First-principles data

WC run on Ge2Bi2Te5 in Cm (remark: doubtful: it includes the strain energy of another functional's geometry) finished: formation energy = -0.09 eV/atom [measured: Ge2Bi2Te5 (P-3m1): formation enthalpy = -210 kJ/mol (powder, 298 K, EMF of concentration cells)]
HSE06@PBE run on KYS2 in R-3m finished: calculated E_g = 3.35 eV [measured: KYS2 (R-3m): band gap = 4.01 eV (doped, band edge in photoluminescence excitation)]
MACE-MPA-0 (machine-learned potential) run on AuAlGa in No. 216 finished: formation energy = -0.32 eV/atom
mBJ run on Ba₂LaTaO₆ in No. 25, external pressure of 8 GPa finished: calculated minimum direct energy gap = 3.153 eV